Q: What does MACE-MPA-0 (machine-learned potential) give for Pt2GeSi [Pmn21]?
A: The volume is 16 Å³/atom.

Q: What does PBEsol give for chromic oxide [R-3c] (at 10 GPa)?
A: The calculated smallest direct gap is 1.471 eV.
In the lab, Cr2O3 (corundum, R-3c) shows a smallest direct gap of 3.2 eV (film, 300 K, UV-Vis-IR absorption).

Q: What does PBE+D3(BJ) give for CsMgF3 [Pm-3m] (on the lattice of RbMgF3)?
A: The calculated smallest direct gap is 7.484 eV.

Q: What does PBE+D3(BJ) give for ReWS3Se [P3m1]?
A: The volume is 18 Å³/atom.

Task: estimate the GLLB-SC result for Zn2SSe [Cm].
Answer: calculated smallest direct gap 2.668 eV

Q: What does rSCAN give for SnMoSe4 [P3m1] (on the lattice of SnMoS4)?
A: The density of states within about 0.2 eV of the Fermi level is 0.166 states/eV per atom.

Q: What does PBEsol give for Li2MgTl [Fm-3m]?
A: The lattice constant a is 6.660 Å, the density is 5.454 g/cm³ and the mean distance to the nearest neighbour is 2.884 Å.
Experimentally, Li2MgTl (Fm-3m) has a = 6.803 Å (diffraction).

Q: What does PBE give for TaW3Ag [Cm]?
A: The density of states within about 0.2 eV of the Fermi level is 0.648 states/eV per atom.